Compound  Symmetry  Case  Functional  Remark  Result  lab value
hexagonal MoTe2  -  freestanding sheet, N = 3 layers  GGA-PBEsol  -  electron affinity 4.01 eV  MoTe2 (P63/mmc): electron affinity 4.14 eV (film, 5.6 nm, UPS valence edge combined with the Tauc gap)
PbSi5  P3m1  Al substituting for Pb, 1 in 4  GGA-PBE  -  substitution energy -1.24 eV  -
Li-Mg-Ag compound LiMg2Ag3  P-3m1  -  MACE-MPA-0 (machine-learned potential)  -  bulk modulus 48 GPa  -
ordered Bi2S1.5Te1.5  Cm  freestanding sheet, 1L  HSEsol  doubtful  electron affinity 4.29 eV  -